Rb2FeSe2O6 (R-3m), neutral Fe-on-Se antisite, 44-atom cell / PBEsol / total magnetic moment per cell 18 μB / largest on-site spin moment 3.600 μB
monoclinic TlRbO (C2/m), neutral O_i center, cell size N_atoms = 36 / RS-DDH / calculated widest DOS gap near the Fermi level EF 2.735 eV / calculated ε(lowest unoccupied) − ε(highest occupied) 2.735 eV
(0 1 0)-oriented orthorhombic AlYO3 surface (Pmc2_1), 11.3 Å thin film / N12 / E_vac − E_CBM 2.08 eV
KTe (P63/mmc) / PBEsol / volume 40.0 Å^3/atom; vs experimental value: volume = 42.70 Å³/atom (diffraction)
monoclinic MoW8Nb2 (C2/m) / TM / calculated band gap 0.00 eV
hexagonal SnRh2Y (P6_3/mmc), neutral Rh_Y center, 32-atom cell, μi = μi(pure element) / PBEsol / defect formation enthalpy ΔHf 2.86 eV
tetragonal Y2MgCa (P4mm), Cd_Ca center, sublattice concentration 1/8 / r²SCAN+SOC (remark: doubtful: it includes the strain energy of another functional's geometry) / substitution energy E_sub -0.37 eV
MgRuNiAl (F-43m), neutral Al-on-Ni antisite, 32-atom cell / r2SCAN / electronic density of states near the Fermi level (within about 0.4 eV) 0.312 states/eV per atom
(10-10)-oriented hexagonal In3Pt2Ca3 surface (P-62m), 6.4 Å thin film / PBEsol / surface energy γ 0.96 J/m²
TiRu3Al2 (P-3m1), (10-10) surface, 11.1 Å film / r2SCAN / surface energy γ 2.78 J/m²
trigonal Ta3HfC2As2 (P3m1), neutral Vac_C center (next to 3 Hf and 3 Ta), 32-atom cell, μi = μi(pure element) / PET-MAD-S 1.6 (machine-learned potential) / defect formation enthalpy ΔHf 2.58 eV
cubic Os7Yb4Ge6 (Im-3m), neutral B_i center, 34-atom cell, μi = μi(pure element) / r²SCAN+SOC (remark: doubtful: it includes the strain energy of another functional's geometry) / defect formation enthalpy ΔHf 1.05 eV
tetragonal Os2YSi2 (I4/mmm) / PBEsol / formation enthalpy -0.74 eV atom⁻¹
(10-10)-oriented hexagonal Ni3Sc2Si surface (P6_3/mmc), 12.8 Å thin film / SOGGA (remark: doubtful: it includes the strain energy of another functional's geometry) / surface energy γ 2.16 J/m²
monoclinic Bi2Sr2O2Te3 (C2/m), neutral Vac_O center, 27-atom cell, μi = μi(pure element) / r2SCAN / defect formation enthalpy ΔHf 3.79 eV
hexagonal PtY2Si3 (P6/mmm), Co_Pt center, sublattice concentration 1/4 / LDA / electronic density of states near the Fermi level (within about 0.4 eV) 0.372 states/eV per atom
hexagonal SnAu2Ba2As (P-6m2), neutral Vac_Au center (next to 3 As), cell size N_atoms = 24 / PBEsol / electronic density of states near the Fermi level (within about 0.4 eV) 0.564 states/eV per atom
orthorhombic Ga2IrSc (Cmcm) / r2SCAN / volume 16.7 Å^3/atom
(1 0 0)-oriented tetragonal AlPt7Ge2 surface (I4/mmm), 7.9 Å thin film / LDA / calculated band gap 0.00 eV
rhombohedral ZrMgO3 (R3c) / r2SCAN / E_onset (α = 10 μm⁻¹) 5.491 eV / R at 589 nm 11.79 % / refractive index n (λ = 589 nm) 2.046 / Im(ñ) at 589 nm 0.000 / refractive index n (λ = 193 nm) 2.827 / Im(ñ) at 193 nm 1.107
(1 1 0)-oriented orthorhombic Zn2MgTe3 surface (C222_1), 11.8 Å thin film / HSE06 / IP 6.14 eV
Mg2Rh5GaB2 (P4/mbm), C substituting for B, 1 in 8 / HSE06 / electronic density of states near the Fermi level (within about 0.4 eV) 0.198 states/eV per atom
Ti4CrPd3 (P4/mmm), (110) surface, 4.1 Å film / PBEsol+SOC / electronic density of states near the Fermi level (within about 0.2 eV) 1.487 states/eV per atom / largest on-site spin moment 0.508 μB / maximum magnitude of the site-projected orbital moment 0.007 μB
monoclinic Sn2Zn2As3Sb (C2), Hg_Zn center, sublattice concentration 1/8 / PET-OMat-S+D3(BJ) (machine-learned potential) / substitution energy E_sub 0.69 eV
(1 0 0)-oriented tetragonal Ga2Ti2Hf surface (P4/mbm), 10.8 Å thin film / SG4 / work function φ 3.88 eV
(0 0 1)-oriented tetragonal AlFeGe surface (P4/nmm), 21.9 Å thin film / rev-vdW-DF2 (remark: doubtful: it includes the strain energy of another functional's geometry) / surface energy γ 1.59 J/m²
(0 1 0)-oriented orthorhombic AlNiCa surface (Pbcm), 7.5 Å thin film / HSE06 / electronic density of states near the Fermi level (within about 0.2 eV) 0.324 states/eV per atom
(11-20)-oriented rhombohedral Y3N2 surface (R-3m), 5.2 Å thin film / r²SCAN+SOC / work function φ 2.77 eV
(10-10)-oriented rhombohedral Sn6AuNi surface (R-3), 5.5 Å thin film / TM (remark: doubtful: it includes the strain energy of another functional's geometry) / surface energy γ 0.57 J/m²
orthorhombic Ag3PSe4 (Pmn2_1), Bi_Ag center (site 2 of 2), sublattice concentration 1/12 / r2SCAN / substitution energy E_sub 0.64 eV
tetragonal GaAgMg2S4 (I-42m) / r2SCAN / directionally averaged hole effective mass (harmonic mean) 2.005 m₀ / median of the optical transition energies 7.043 eV
trigonal In3AuCo (P3m1) / r2SCAN / a-axis length 4.517 angstrom / cell parameter along the c axis 5.527 angstrom / density 10.21 g/cc / average nearest-neighbor distance 2.701 angstrom / shortest interatomic distance 2.649 angstrom